DFT results

* TaPd₂Ni in No. 123, -3.6% biaxial strain in the (001) plane, other dimensions held: PET-OMat-S (machine-learned potential) (remark: without LO-TO splitting) highest Γ-point phonon frequency 257 1/cm
* cubic spinel zinc indate: DFT-PBEsol ω_max(Γ) of the simulation cell 576.0 1/cm
* cubic lutetium dihydride: PBEsol+SOC density of states N(E) averaged over approximately EF ± 0.4 eV 0.196 states/eV per atom
* L10 CoPt in P4/mmm, -2.4% uniaxial strain along [110]: DFT-r2SCAN a 2.684 Å, c-axis lattice parameter 3.733 Å, density 15.71 g/cc, average nearest-neighbor distance 2.625 Å, smallest first-neighbour distance of cobalt 2.625 Å, maximum distance from Co to its first-shell neighbors 2.699 Å [observed: unstrained CoPt (P4/mmm): a = 2.691, c = 3.684 Å (diffraction); unstrained CoPt (phase not stated): density 15.7 g/cm³ (X-ray density)]
* InSe₃ in No. 1: HSE06+D3(BJ) incompressibility 24 GPa
* Cd2Sn2As2PSb in C2: TASK calculated bandgap 0.44 eV
* ScHfN in P3m1: DFT-PBEsol formation energy per atom -1.33 eV atom⁻¹
* In₂SnTeO₈ in No. 65: MACE-MPA-0+D3(BJ) (machine-learned potential) mean atomic volume 12.7 A^3/atom
* Si₄CGe₃ in No. 38: SevenNet-0 (machine-learned potential) mean atomic volume 18.7 A^3/atom
* Al4SbPBi2 in I-4: DFT-HSE06 mean atomic volume 28.0 A^3/atom
* In₂Ga₂N₃Sb in No. 160, at 16 GPa: DFT (LDA) mean atomic volume 14.8 A^3/atom
* NiAuSn₂ in No. 164: DFT-r2SCAN density of states N(E) averaged over approximately EF ± 0.2 eV 0.425 states/eV per atom, Fermi velocity averaged over the Fermi surface 7.734 10⁵ m/s, Drude ħω_p (rms average over x, y and z) 6.439 eV, basal-plane Drude plasma energy ħω_p 7.048 eV, intraband plasma energy for polarisation parallel to the c axis 5.001 eV, ρ × λ (directional average) 10.53 10⁻¹⁶ Ω m²
* Ir₂B in No. 194: DFT-PBEsol density of states N(E) averaged over approximately EF ± 0.2 eV 0.644 states/eV per atom, Drude ħω_p (rms average over x, y and z) 7.563 eV, basal-plane Drude plasma energy ħω_p 8.146 eV, intraband plasma energy for polarisation parallel to the c axis 6.236 eV, ρ × λ (directional average) 5.966 10⁻¹⁶ Ω m², (ρλ)_ab 5.283 10⁻¹⁶ Ω m²
* RbTlPdF₃Br in No. 6, +2% biaxial strain in the (001) plane, other dimensions held: rVV10 calculated bandgap 1.27 eV
* Cd2SiO4 in I4/mmm: WC mean atomic volume 10.5 A^3/atom
* MgPbP₂ in No. 122, on the lattice of MgGeP2: DFT-HSE06 calculated bandgap 1.45 eV
* CaAuLi in No. 44, at 3 GPa: DFT-HSE06 density of states N(E) averaged over approximately EF ± 0.2 eV 0.383 states/eV per atom
* ZnWO₄ (zinc tungstate) in No. 88: DFT-r2SCAN mean atomic volume 11.2 A^3/atom [observed: ZnWO4 (P2/c): volume 11.07 Å³/atom (293 K, diffraction)]
* Co₂Si (dicobalt silicide) in No. 194: DFT-HSE06 density of states N(E) averaged over approximately EF ± 0.2 eV 0.381 states/eV per atom
* Co3Si in P63/mmc: PBEsol+DMFT maximum PM-phase persistent d-shell moment 0.267 Bohr magnetons, largest instantaneous d-shell moment m_inst 1.434 Bohr magnetons, quasiparticle mass enhancement 1/Z 1.534
* ScY3Ag2 in P4/mmm: DFT-PBEsol (remark: doubtful) intraband plasma energy for polarisation parallel to the c axis 1.722 eV
* Sr₂ZnPAs in No. 11: r²SCAN+D3(BJ) average electron effective mass 0.56 m0
* CaSiN2 in I-42d: DFT-r2SCAN mean atomic volume 12.0 A^3/atom [observed: CaSiN2 (Pbca): volume 12.11 Å³/atom (150 K, diffraction)]
* Sc₂TiSnO₇ in No. 8: DFT-PBEsol static εr 12.3